compound & space group & case & functional & remark & result & experimental value \\
\hline
SrNiPdSi & R3m & - & r2SCAN meta-GGA & - & mass per unit volume 5.873 g/cm³; average nearest-neighbor distance ⟨d_NN⟩ 2.591 Å; a 4.142 Å; cell parameter along the c axis 16.03 Å; average of the 6 shortest interatomic distances from the Pd site 2.499 Å & - \\
Cr3Pd4 & I4/mmm & - & r2SCAN meta-GGA & - & mass per unit volume 10.31 g/cm³; average nearest-neighbor distance ⟨d_NN⟩ 2.604 Å; a 2.639 Å; cell parameter along the c axis 26.90 Å; average of the 12 shortest interatomic distances from the Pd site 2.706 Å & - \\
Cs2U2O7 & C2/m & +1.5% biaxial strain in the (001) plane & r2SCAN meta-GGA & - & elastic strain energy 5.010 meV per atom; mean in-plane stress (negative in compression) 2.662 GPa & - \\
Mo4SSe3Te4 & Cm & +3.6% shear deformation between [010] and [100] & r2SCAN+rVV10 & - & calculated direct gap E_g,dir 1.099 eV & - \\
Mg3Sc2O6 & R3m & at the lattice parameters of Mg3Ga2O6 & optPBE-vdW & - & calculated direct gap E_g,dir 3.013 eV & - \\
MnIr3 & I4/mmm & 120° spiral magnetic order & HSE06 hybrid DFT & doubtful & energy difference ΔE with respect to the FM-initialised solution -107.2 meV per Mn atom & - \\
cubic CaSiO3 perovskite & - & under an applied pressure of 3 GPa & AM05 & - & volume per atom 9.1 Å³/atom & CaSiO3 (P-1) at ambient pressure: volume = 12.56 Å³/atom (diffraction) \\
TiNb3S6Se2 & R-3m & - & r2SCAN meta-GGA & - & enthalpy of formation -1.19 eV/atom & - \\
InSc2BSb4 & P-4m2 & - & r2SCAN meta-GGA & - & electronic DOS in a window of about ±0.2 eV centered on the Fermi energy 0.150 states/eV per atom & - \\
CH6BF4N3 & R3m & under an applied pressure of 2 GPa & PET-OMat-S+D3(BJ) (machine-learned potential) & without LO-TO splitting & highest optical phonon frequency at Γ 3553 1/cm & - \\
IrCu11 & C2/m & - & BLYP & - & volume per atom 12.7 Å³/atom & - \\
Zn3MgS4 & Cmmm & - & r2SCAN meta-GGA & - & calculated band gap E_g 0.21 eV & Zn0.75Mg0.25S (alloy, P63mc): band gap = 3.95 eV (film, 300 K, optical transmission) \\
Sr2HfPtO6 & Fm-3m & at 10 GPa & mTASK & - & calculated band gap E_g 2.86 eV & - \\
Al4B2N2As3P & P1 & - & HSE06 hybrid DFT & - & calculated direct gap E_g,dir 0.965 eV; median optical transition energy 6.046 eV & - \\
SmAg2Ge2 & I4/mmm & - & PBEsol+U+SOC & - & electronic DOS in a window of about ±0.2 eV centered on the Fermi energy 0.456 states/eV per atom; highest spin moment of any atom 5.637 μB; largest absolute orbital contribution to an atom's magnetic moment 0.791 μB & - \\
Ge4SSe2Te & Pm & +3% shear deformation between [010] and [100] & rev-vdW-DF2 & - & average nearest-neighbor distance ⟨d_NN⟩ 2.554 Å; minimum distance from S to its nearest neighbors 2.421 Å; distance from sulfur to the furthest atom in its first coordination sphere 2.537 Å & - \\
Sr2Mo2CP2 & C2/m & - & r2SCAN meta-GGA & - & electronic DOS in a window of about ±0.2 eV centered on the Fermi energy 0.639 states/eV per atom & - \\
Sn2PtTe6 & P-3m1 & (10-10) biaxial strain, ε = -1.2% & r2SCAN+rVV10 & - & electronic DOS in a window of about ±0.2 eV centered on the Fermi energy 0.344 states/eV per atom; mean in-plane stress (negative in compression) -0.697 GPa & - \\
CsBaP & P4/nmm & - & DFT-LDA & - & minimum optical phonon frequency ω_min at the Γ point (imaginary modes negative) 26.66 1/cm & - \\
Ba2Fe3O5 & Immm & - & r2SCAN meta-GGA & - & mass per unit volume 6.125 g/cm³; average nearest-neighbor distance ⟨d_NN⟩ 2.161 Å; a 3.669 Å; cell parameter along the b axis 4.134 Å; cell parameter along the c axis 18.67 Å; d_avg (Fe site to first-shell neighbours) 2.065 Å & - \\
WAs & Cmcm & +3% biaxial strain in the (001) plane & r2SCAN meta-GGA & - & distance from arsenic to the furthest atom in its first coordination sphere 2.926 Å; strain along the (001) plane normal -3.582 % & - \\
SnGe2SSe2 & P3m1 & - & PET-MAD-S 1.6 (machine-learned potential) & doubtful: it relaxed to a cell whose proportions differ from the given one's by over 8% & bulk modulus 27 GPa & - \\
Co2Pd3Fe & Pmm2 & uniaxial [001] strain of -0.5% & r2SCAN meta-GGA & - & electronic DOS in a window of about ±0.2 eV centered on the Fermi energy 0.798 states/eV per atom; spin polarization near the Fermi level -68.67 %; highest spin moment of any atom 3.250 μB & - \\
AlVO4 & Cmcm & - & DFT (PBEsol) & - & minimum optical phonon frequency ω_min at the Γ point (imaginary modes negative) 178.6 1/cm & - \\